Calculated properties

| crystal | space group | case | method | remark | result | experiment |
|---|---|---|---|---|---|---|
| Y2Zn2Cd | P4/mbm | - | PET-OMAD-S (machine-learned potential) | - | formation energy from the elements -0.38 eV atom⁻¹ | - |
| C10H18Br2N4Te2Sn | P-1 | - | PET-MAD-S 1.6+D3(BJ) (machine-learned potential) | - | formation energy from the elements -0.14 eV atom⁻¹ | - |
| Fe3GaIn2 | P4/mmm | - | MACE-MPA-0 (machine-learned potential) | - | elastic constant C11 95.58 GPa; elastic constant C12 102.7 GPa; elastic constant C13 89.10 GPa; elastic constant C33 134.2 GPa; elastic constant C44 64.23 GPa | - |
| B2 PuSb | - | - | GGA-PBEsol | - | formation energy from the elements -0.71 eV atom⁻¹ | PuSb (Fm-3m): formation enthalpy -150 kJ/mol (298 K) |
| PdSi2 | I4/mmm | - | PET-MAD-S 1.6 (machine-learned potential) | doubtful: it relaxed to a cell whose proportions differ from the given one's by over 8% | formation energy from the elements 0.08 eV atom⁻¹ | - |
| Rh2Sn3Pb | Fmm2 | - | GGA-PBEsol | - | Θ_D (elastic) 269.0 K | - |
| ScAuIn5 | P4/mmm | under uniaxial strain of -3% in the [001] direction | r2SCAN+D3(BJ)-ATM | - | V/N 22.9 Å³/atom | - |
| ordered TlBr0.8I0.2 | C2/m | biaxially strained by +3% in the (001) plane, cell otherwise fixed | HSE | - | calculated bandgap 2.99 eV | - |
| BaZnO2 | P3121 | -1% uniaxial strain along [0001] | rigid-ion Morse (force field) | - | ΔE vs. the undeformed cell 0.304 meV atom⁻¹; uniaxial stress (+ tensile, − compressive) -0.585 GPa | - |
| C5H5ClIN | P2_1/m | under uniaxial strain of -1.5% in the [001] direction | r2SCAN+D3(BJ) | - | V/N 13.9 Å³/atom | unstrained C5H5ClIN (P21/m): volume 14.63 Å³/atom (295 K, diffraction) |
| CdZn5S6 | R3 | +1.5% uniaxial strain along [11-20] | Stillinger-Weber (force field) | - | V/N 20.7 Å³/atom | - |
| CsNiIrCl6 | P312 | - | HSE | - | net magnetic moment μ 0.22 Bohr magnetons per atom | - |
| RbK4CuAs2 | R-3m | - | GGA-PBEsol | - | calculated E_g (direct) 0.955 eV | - |
| CuGaOSe | P3m1 | at 5 GPa | MACE-MPA-0 (machine-learned potential) | - | V/N 16.2 Å³/atom | - |
| Ca2IrZnO6 | R3 | - | MACE-MPA-0 (machine-learned potential) | without LO-TO splitting | ω_max(Γ) 651 1/cm | - |
| NaBiTi2O6 | Cmm2 | in the NaBiSn2O6 lattice | BLYP | - | m_h* (harmonic average over directions) 1.940 m0 | - |